First-principles data

PBEsol predicts that phenacite-type Ge3N4 (+1% (0001) biaxial strain) has a me* of 0.24 m₀.

SevenNet-0 (machine-learned potential) gives a two-dimensional structure of GeTe (under an in-plane biaxial strain of +1%) a lowest optical phonon frequency at Γ (imaginary shown as negative) of 55.77 cm^-1.

LAK predicts that NbHfP (space group Pnma) (remark: doubtful: it includes the strain energy of another functional's geometry) has a formation energy of -0.85 eV per atom.

PBEsol gives NiMn (space group P-6m2) (remark: doubtful) a formation energy of 0.04 eV per atom.

PBE+rVV10L predicts that InAs (space group Immm) has an average DOS within approximately ±0.4 eV of the Fermi level of 0.529 states/eV per atom.

r2SCAN gives GaAl4P4As (space group R3m) (at 4 GPa) a volume per atom of 20.1 Å^3/atom.

PBEsol predicts that Ru4SiGe3 (space group R3) has a density ρ of 9.787 g cm⁻³, an average nearest-neighbor distance of 2.423 Å, a unit-cell edge length a of 6.812 Å, a c of 8.237 Å and a mean distance d_avg of the 13 nearest atoms from the Ru site of 2.744 Å.

PBE gives Pb7SnS4Se4 (space group Cmmm) (-0.5% (100) biaxial strain) a volume per atom of 28.2 Å^3/atom.

PBEsol gives Pd (space group Fm-3m) a volume per atom of 14.7 Å^3/atom. When it is measured, the volume is 14.71 Å³/atom (diffraction).

LDA predicts that Ge3Si (space group C2/m) (+3% uniaxial strain along [001]) (remark: without LO-TO splitting) has a highest optical phonon frequency at Γ of 457 cm^-1.

SCAN gives Ni3Pb2S2 (space group R-3m) a volume per atom of 17.6 Å^3/atom. In experiments on it, the volume is 17.51 Å³/atom (diffraction).

revTPSS gives fcc Ir (under an applied pressure of 1.5 GPa) a volume per atom of 14.0 Å^3/atom. Measurements on Ir (Fm-3m) at ambient pressure find a volume of 14.15 Å³/atom (diffraction).